We ran DFT-PBE on rutile tin dioxide (+2% biaxial strain in (001), no Poisson relaxation) and found that its calculated direct gap E_g,dir is 0.332 eV. Measurements on unstrained SnO2 (rutile, P42/mnm) find a band gap of 3.8 eV (powder, UV-vis-NIR diffuse reflectance).
We ran DFT-PBE on monoclinic As7 Ga7 P1 Sb1 [Cm] and found that its V/N is 24 Å³/atom.
We ran MACE-MPA-0 (machine-learned potential) on trigonal C1 S1 Si1 Zn1 [P3m1] (in the CdSiCS lattice) (remark: without LO-TO splitting) and found that its highest phonon wavenumber at q = 0 (without LO–TO splitting) is 444 1/cm.
When trigonal Mo1 N3 Zr2 [P-3m1] is calculated with MS2, the calculated band gap is 0.0 eV.